According to MACE-MPA-0 (machine-learned potential), NaCaCl3 (R3c) has an isotropic shear modulus μ (Hill approximation) of 10.73 GPa, a Hill Young's modulus E_H of 27.93 GPa, a C11 of 36.04 GPa, a C12 of 16.10 GPa, a C13 of 17.48 GPa and a C33 of 37.29 GPa.

When ZnO (P63mc) is measured, the bulk modulus is 138.9 GPa (zincite, polycrystal, 298 K, isothermal, 99% dense, ultrasonic interferometry). At the PET-OMat-S+D3(BJ) (machine-learned potential) level, B4 zinc oxide shows a B_0 of 136 GPa.

According to HSE06, KTiO3 (C2/m) has an E_form of -2.35 eV atom⁻¹.

When NbC (Fm-3m) is measured, the volume is 11.16 Å³/atom (diffraction). At the r2SCAN level, NbC (P-6m2) shows an atomic volume of 11.6 Å^3/atom.

At the MS0 level, NbW3 (Immm) (remark: doubtful: it includes the strain energy of another functional's geometry) shows an E_form of -0.07 eV atom⁻¹.

At the SevenNet-l3i5 (machine-learned potential) level, SrRhNiBi2 (P4/nmm) shows an E_form of -0.37 eV atom⁻¹.

According to HSE06, Sn3Pb3S2Te4 (Pm) has an atomic volume of 31.2 Å^3/atom.

According to LDA, Lu2H2ClI3 (P3m1) has a harmonic mean of the directional hole effective masses of 1.076 m0.

According to LDA, Zr2PtCo3Si2Ge2 (Pm) (2 + 2 superlattice) has an electronic DOS in a window of about ±0.4 eV centered on the Fermi energy of 0.549 states/eV per atom.

At the r²SCAN+SOC level, Ni4CuAu (P-3m1) (1 + 1 superlattice) shows a magnetic moment per atom of 0.46 μB/atom.

At the PET-MAD-S 1.6 (machine-learned potential) level, CVMo (P-3m1) (superlattice with 2/2 periodicity) shows an atomic volume of 11.6 Å^3/atom.

According to r2SCAN, Ti2Ni3CuGa2 (P3m1) has an electronic DOS in a window of about ±0.4 eV centered on the Fermi energy of 0.530 states/eV per atom.

At the optB88-vdW level, Zn2HfSnO6 (R3) (superlattice with 2/2 periodicity) shows a harmonic mean of the directional hole effective masses of 2.983 m0.

According to TASK, IrCo4Ni (C2) has an electronic DOS in a window of about ±0.4 eV centered on the Fermi energy of 0.862 states/eV per atom, a degree of spin polarisation around E_F of -68.03 % and a highest spin magnetic moment among all atomic sites of 1.975 μ_B.

According to vdW-DF3-opt1, HfZrGe2 (Pmc21) (superlattice with 2/2 periodicity) has an electronic DOS in a window of about ±0.4 eV centered on the Fermi energy of 0.319 states/eV per atom.

According to PBEsol, BaAu3Ga (I4mm) has a lattice parameter a of 4.763 angstrom, a c of 10.15 angstrom, a crystallographic density D_x of 11.50 g/cm3, an average nearest-neighbor distance ⟨d_NN⟩ of 2.730 angstrom and an average distance from Ba to its 18 nearest neighbors of 3.572 angstrom.

According to RS-DDH, CdSiN2 (I-42d) has a theoretical band-gap energy of 3.20 eV.

At the rSCAN level, WNbS4 (P-6m2) shows an electronic DOS in a window of about ±0.4 eV centered on the Fermi energy of 0.369 states/eV per atom.

At the vdW-DF-C09 level, YGe2 (C2/m) shows an electronic DOS in a window of about ±0.4 eV centered on the Fermi energy of 0.442 states/eV per atom.

According to vdW-DF-C09, SrLiCuO2 (Imma) (1 + 1 superlattice) has a theoretical band-gap energy of 1.90 eV.

At the PET-OMat-S (machine-learned potential) level, Pt3Rh3Mg4In2 (Pmma) (superlattice with 2/2 periodicity) shows a B_0 of 125 GPa.

According to PET-OMAD-S (machine-learned potential), Ca2Cu2BiSb (P-4m2) (superlattice with 1/1 periodicity) has an isotropic shear modulus μ (Hill approximation) of 37.52 GPa, a Hill Young's modulus E_H of 92.19 GPa, a Poisson's ratio from the Hill-averaged bulk and shear moduli of 0.229, a longitudinal acoustic velocity (polycrystalline average) of 4.054 km/s, an aggregate shear-wave velocity V_S of 2.405 km/s and a Debye temperature Θ_D from the average sound velocity of 279.0 K.

According to rev-vdW-DF2, a two-dimensional structure of gallium selenide (parallel-stacked bilayer with Se directly above non-interfacial Se) has a binding energy per unit area between the two layers of 0.232 J m-2.

At the r2SCAN level, Ti2Ta2GeSi (P4mm) shows an E_form of -0.53 eV atom⁻¹.

At the PBEsol level, TaMoCu3Ni3 (P-6m2) (superlattice with 1/1 periodicity) shows an E_form of 0.08 eV atom⁻¹.

At the PET-OMat-S (machine-learned potential) level, Nb2SnSiAs2 (P-4m2) (superlattice with 1/1 periodicity) shows a B_0 of 125 GPa.

At the mTASK level, Ge2STe (Pm) (remark: doubtful) shows an index of refraction n for 589 nm light of 3.827.

At the r2SCAN level, Ti3Ni (Pm-3n) shows an E_form of -0.18 eV atom⁻¹.

According to HSE06, Zn4S2SeTe (I-4) has a theoretical band-gap energy of 2.53 eV.

According to rSCAN, Hf3Zr3N2 (R32) (superlattice with 1/1 periodicity) has a theoretical band-gap energy of 0.00 eV.

At the PBEsol level, TbYCuInC (Pmmm) (3 + 3 superlattice) shows an E_form of -0.27 eV atom⁻¹.

As measured, CdO (Fm-3m) has a volume of 12.95 Å³/atom (diffraction). According to r²SCAN+D3(BJ), rock-salt cadmium oxide has an atomic volume of 13.0 Å^3/atom.